rSCAN gives FeCo2Ga [Fm-3m] a net spin moment of 1.29 Bohr magnetons per atom. Experimentally, FeCo2Ga (Fm-3m) has a net moment of 1.26 μB/atom.
r2SCAN meta-GGA gives V4GaGe [P4/mmm] (-2% biaxial strain in the (001) plane) (remark: without LO-TO splitting) a highest-frequency Γ mode without LO–TO splitting of 342 cm-1.
r2SCAN meta-GGA gives BiAuOTe [Cmme] (P = 4.5 GPa) an average volume per atom of 20.7 A^3/atom.
DFT (PBEsol) predicts that Fe$_{2}$LaSi$_{2}$ [I4/mmm] has a lowest Γ-point phonon frequency excluding acoustic modes (imaginary reported as negative) of 145.5 cm-1.
r2SCAN meta-GGA predicts that SrAgCuZn [R3m] has a ρ$_{ab}$ (phonon-limited, 300 K) of 8.817 μΩ cm, a c-axis ρ$_{e}$-ph at 300 K of 39.74 μΩ cm, an electron-phonon mass enhancement parameter λ of 0.419 and an electronic mean free path ℓ at 300 K of 10.62 nm.
rev-vdW-DF2 predicts that Rh$_{2}$CaO$_{6}$ [P$\bar{3}$1m] has an electronic density of states near the Fermi level (within about 0.2 eV) of 0.848 states/eV per atom, an electron spin polarization in an energy window around E$_{F}$ of 36.05 % and a max. atomic spin moment m$_{s}$ of 0.495 μ_B.
r2SCAN meta-GGA predicts that MoB$_{3}$ [C2/m] has an electronic density of states near the Fermi level (within about 0.2 eV) of 0.294 states/eV per atom.
DFT (PBEsol) predicts that CuIn$_{2}$O$_{4}$ [P4/ncc] (at the lattice parameters of Bi$_{2}$CuO$_{4}$) has a net spin moment of 0.14 Bohr magnetons per atom.
DFT (PBEsol) predicts that CsIBr$_{6}$ [R$\bar{3}$m] (at the lattice parameters of CsICl$_{6}$) has a lowest Γ-point phonon frequency excluding acoustic modes (imaginary reported as negative) of -29.54 cm-1.
HSE06 hybrid DFT gives Ge$_{2}$Bi$_{2}$S$_{5}$ [P$\bar{3}$m1] (remark: doubtful: it includes the strain energy of another functional's geometry) a formation enthalpy of -0.23 eV per atom.
MS-PBEl predicts that Na$_{2}$CsP [R$\bar{3}$m] (at the lattice parameters of CsNa$_{2}$As) has a calculated lowest direct bandgap of 0.579 eV.
r2SCAN meta-GGA gives SrNaSeCl [R3m] an average volume per atom of 28.1 A^3/atom.
r2SCAN meta-GGA predicts that In$_{5}$NAs$_{3}$Sb [R3m] (P = 0.5 GPa) has an electronic density of states near the Fermi level (within about 0.2 eV) of 0.083 states/eV per atom.
HSE12s+SOC gives AlRuY [P$\bar{6}$m2] (at the lattice parameters of YRuGa) a calculated VBM–CBM gap of 0.00 eV.
r2SCAN meta-GGA gives Bi$_{2}$V$_{2}$ZrSc [I4mm] a density of 8.722 g/cm³, a mean nearest-neighbour (NN) spacing of 2.888 Å, a lattice parameter a of 4.140 Å, a c-axis length of 14.57 Å and an average distance from the Bi site to its 9 nearest neighbors of 2.918 Å.
HLE17 gives ordered GaP$_{0.5}$As$_{0.25}$Sb$_{0.25}$ [P$\bar{4}$m2] a direction-averaged hole mass m$_{h}$ (harmonic mean) of 0.137 m0.
BEEF-vdW predicts that alpha-Li$_{2}$O (under uniaxial strain of +4.5% in the [001] direction, other dimensions fixed) has a calculated lowest direct bandgap of 5.104 eV.
DD-r2SCANH predicts that AlBN$_{2}$ [R3m] (+2.25% shear, axes [1$\bar{1}$00] and [0001]) has a calculated VBM–CBM gap of 4.88 eV.
DFT (PBEsol) gives Sn$_{2}$Au$_{5}$Ag [I4/mmm] an electronic density of states near the Fermi level (within about 0.2 eV) of 0.352 states/eV per atom.
HSE06 hybrid DFT predicts that MoTa$_{3}$SiP$_{3}$ [Amm2] has an electronic density of states near the Fermi level (within about 0.2 eV) of 0.190 states/eV per atom.
HSE06 hybrid DFT gives Y2Se3 [C2/m] a calculated VBM–CBM gap of 2.07 eV.
PET-MAD-S 1.6 (machine-learned potential) predicts that ordered In$_{0.5}$Ga$_{0.5}$Te [R$\bar{3}$m] has an average volume per atom of 27.7 A^3/atom.
r2SCAN meta-GGA predicts that hcp Fe [P6$_{3}$/mmc] has an average volume per atom of 9.9 A^3/atom. In experiments on Fe (Im-3m), the volume is 11.78 Å³/atom (298 K, diffraction).
r2SCAN meta-GGA gives AgGeP [R3m] (at the lattice parameters of AgSiP) a lowest Γ-point phonon frequency excluding acoustic modes (imaginary reported as negative) of 62.61 cm-1.
DFT-LDA predicts that MgSr2Al7 [P-4m2] has an average volume per atom of 21.8 A^3/atom.
DFT-LDA predicts that ZnSr$_{4}$O$_{5}$ [I4] (remark: doubtful: it includes the strain energy of another functional's geometry) has a formation enthalpy of -2.73 eV per atom.
PBEsol+U gives Zr$_{2}$Mg$_{2}$SrO$_{7}$ [Imm2] (at the lattice parameters of SrMg$_{2}$Ti$_{2}$O$_{7}$) a calculated VBM–CBM gap of 3.38 eV.
DFT (PBEsol) gives LiMgTlO3 [Imm2] a formation enthalpy of -1.72 eV per atom.
r2SCAN meta-GGA predicts that Cu$_{2}$MgGeTe$_{4}$ [I$\bar{4}$2m] (+4.5% (001) biaxial strain) has a lattice parameter a of 6.445 Å, a c-axis length of 11.29 Å, a density of 5.199 g/cm³, a mean nearest-neighbour (NN) spacing of 2.648 Å, a minimum first-shell coordination distance d$_{min}$ of Te of 2.611 Å and a distance from Te to its farthest first-shell neighbor of 2.867 Å.
GFN1-xTB (tight binding) gives Ge2Si [Imm2] (-4.5% uniaxial strain along [001]) an E$_{strained}$ − E$_{unstrained}$ of 10.67 meV per atom and a uniaxial stress (tension positive) of -3.039 GPa.
HISS predicts that Ru2Pt [I4/mmm] has an average volume per atom of 13.7 A^3/atom.
BEEF-vdW predicts that NbB [Pnma] has a calculated VBM–CBM gap of 0.00 eV. Measurements on NbB (Cmcm) find a band gap of 0 eV (a metal, no gap).